compound; space group; case; functional; remark; result; experiment
Pd2Zn3Al2; C2/m; -; vdW-DF-cx; -; mean atomic volume 14 Å³ per atom; -
VRhSb (110); F-43m; film 8.5 angstroms in thickness; DFT-PBEsol; -; "DOS within ~0.2 eV of E_F 0.643 states/eV per atom; spin polarization near E_F 84.75 %; largest on-site spin moment 1.732 μB"; -
Ta2WVS8; Imm2; neutral tantalum-site vacancy, 24 atoms/cell; PBEsol+DMFT; -; "highest long-lived on-site d-electron moment in the paramagnetic (PM) phase 0.343 μB; maximum instantaneous local moment of a d shell 1.817 μB"; -
MgTi2Nb (110); P4/mmm; film 11.7 angstroms in thickness; mTASK; doubtful: the run may have ended in a false, metastable or unconverged electronic or spin state; workfunction 3.8 eV; -
Cu2AlFeS4; I-4; -; N12; -; "DOS within ~0.4 eV of E_F 0.542 states/eV per atom; spin polarization near E_F -9.05 %; largest on-site spin moment 3.089 μB"; -
SnSi7C8; C2; N substituting for C (site 1 of 4), 1 in 24; DFT-PBEsol; doubtful: the cell isn't fully relaxed; substitution energy -0.6 eV; -
La2ZnTiO6; P21/c; -; r2SCAN50; -; "calculated widest band gap in the vicinity of the Fermi level 8.255 eV; calculated gap between the highest occupied and lowest unoccupied levels 8.255 eV"; band gap 3.9 eV (powder, diffuse reflectance)
η-Fe5Si3; -; -; HSEsol; -; "DOS within ~0.4 eV of E_F 0.253 states/eV per atom; spin polarization near E_F -27.00 %; largest on-site spin moment 2.510 μB"; ordered moment 1.05 μB (Mn5Si3 type, for Fe, one of two inequivalent Fe sites)